Calculated properties

Compound & Symmetry & Case & observed & Method & Remark & Top optical phonon [cm⁻¹] \\
\hline
TiNbRu4Al2 & No. 25 & - & - & PET-OMat-S (machine-learned potential) & without LO-TO splitting & 354 \\
SrAl2HfO6 & No. 121 & - & - & SevenNet-0 (machine-learned potential) & without LO-TO splitting & 746 \\
fluorite-type ScH2 & Fm-3m & +3% biaxial strain in the (001) plane, other dimensions held & - & PBEsol & without LO-TO splitting & 1150 \\
BiSeBr (bismuth selenobromide) & No. 62 & with the lattice vectors of BiSBr & BiSeBr (Pnma): highest zone-centre phonon = 180 cm⁻¹ (film, Raman) & rVV10 & without LO-TO splitting & 184 \\